DFT results

formula	space group	system	theory	result	experiment
Cs2NaBiCl6	P-3m1	-	r2SCAN+rVV10	E_f -1.91 eV per atom	-
monoclinic barium palladium hydride (Ba₅Pd₂H₃)	C2/m	(010) slab	r²SCAN	E_surf 0.36 J/m2	-
tetragonal PbBiO₂I	I4mm	-	HSE06	calculated band gap Eg 2.54 eV	PbBiO2I (alloy, I4/mmm): band gap = 2.34 eV (optical absorption)
cubic lanthanum indium boride (La₃InB)	Pm-3m	(211) slab	PBE	E_surf 0.72 J/m2	-